{"compound": "Co15Ga2Y2", "space_group": "R-3m", "method": "r²SCAN", "max. atomic moment [μ_B]": 1.84, "μ_0M [T]": 1.14, "spin polarization ratio at the Fermi energy (absolute value) [%]": 51}
{"compound": "F3Na3O3Te", "space_group": "R3", "method": "HSE06", "theoretical minimum vertical gap between the valence and conduction bands [eV]": 4.63}
{"compound": "Fe3InSnS2", "space_group": "R-3m", "method": "r²SCAN", "average volume per atom [A^3/atom]": 16.9}
{"compound": "MgSiTe3", "space_group": "C2/m", "method": "vdW-DF3-opt2", "theoretical band gap [eV]": 0.63}
{"compound": "NiRuSi2U", "space_group": "P4/nmm", "method": "r²SCAN", "elastic shear modulus [GPa]": 74.2, "modulus of elasticity [GPa]": 193}
{"compound": "B2Mn", "space_group": "R-3m", "method": "r²SCAN", "formation enthalpy [eV per atom]": -0.26, "experimental value": "B2Mn (P6/mmm): formation enthalpy = -0.219 eV per atom (at 298 K, by high-temperature solution calorimetry)"}
{"compound": "CuTeTl", "space_group": "Pnma", "method": "r2SCAN+rVV10", "average volume per atom [A^3/atom]": 24.1}
{"compound": "FeMn2NiO6", "space_group": "P1", "method": "r²SCAN", "average volume per atom [A^3/atom]": 9.6}
{"compound": "K4VBr6", "space_group": "Im-3m", "method": "r2SCAN+U", "formation enthalpy [eV per atom]": -1.74}
{"compound": "Cl6O7", "space_group": "C2", "method": "r2SCAN+D4", "net spin moment [μ_B/atom]": 0.00}
{"compound": "Mn3Ni2Si", "space_group": "Fd-3m", "system": "double counting: fixed, kelvin: 600", "method": "PBEsol+DMFT at 600 K with a fixed double counting", "magnetic-ion character at the poorer band edge in DMFT, set to 0 if gapless or if a wide band determines the gap [%]": 0.0}
{"compound": "C4Sc2TiV", "space_group": "Pmmn", "system": "nonmagnetic calculation", "method": "r²SCAN", "average volume per atom [A^3/atom]": 10.9}
{"compound": "Sr2Fe3NiAs4", "space_group": "Ccce", "method": "r²SCAN", "formation enthalpy [eV per atom]": -0.66}
{"compound": "CaSc2TiS6", "space_group": "C2/m", "method": "r2SCAN+D3", "crystal density [g/cc]": 2.78, "E_compound − E_competing phases [meV/atom]": 24}
{"compound": "B2H2Mg", "space_group": "P-3m1", "method": "GGA-PBE", "crystal density [g/cc]": 2.31, "E_compound − E_competing phases [meV/atom]": 240, "cohesive energy E_c [eV per atom]": 3.65}
{"compound": "AlCu2ITe2", "space_group": "I-4m2", "method": "r2SCANh", "theoretical minimum vertical gap between the valence and conduction bands [eV]": 1.78, "crystal density [g/cc]": 5.40, "E_compound − E_competing phases [meV/atom]": 24}